First-principles data

Task: estimate the rigid-ion Morse (force field) result for ZnMgO2 [P4/mmm, no. 123] (-1.5% strain applied along the [100] axis).
Answer: energy relative to the unstrained cell 1.836 meV/atom and uniaxial stress, positive in tension -4.265 GPa

Task: estimate the PBE result for HgCd2Se3 [I-4m2, no. 119].
Answer: volume 30.0 Å³ per atom

Task: estimate the PBEsol result for SnGeSi2O8 [C2, no. 5] ((001) plane strained biaxially by +3.6%, remaining dimensions unchanged).
Answer: mean electron mass 0.63 electron masses

Measurements on BP (F-43m) find a volume of 11.77 Å³/atom (diffraction).
Task: estimate the r2SCAN result for zinc blende BP.
Answer: volume 11.7 Å³ per atom

Task: estimate the PBEsol result for Li4Hg2SiGeO8 [Pm] (remark: doubtful).
Answer: hole mass (harmonic mean over directions) 1.410 m_e

Task: estimate the HSE06 result for TiZrN2 [P4/mmm, no. 123].
Answer: computed band gap 0.00 eV

Q: What does PET-OMAD-S+D3(BJ) (machine-learned potential) give for InAgCl4 [C2/m, no. 12] (biaxially strained by -0.75% in the (100) plane) (remark: without LO-TO splitting)?
A: The top optical phonon is 296 cm⁻¹.

Experimentally, MgGeO3 (C2/c) has a volume of 10.88 Å³/atom (293 K, diffraction).
Task: estimate the PBEsol result for MgGeO3 [Cm, no. 8].
Answer: volume 10.8 Å³ per atom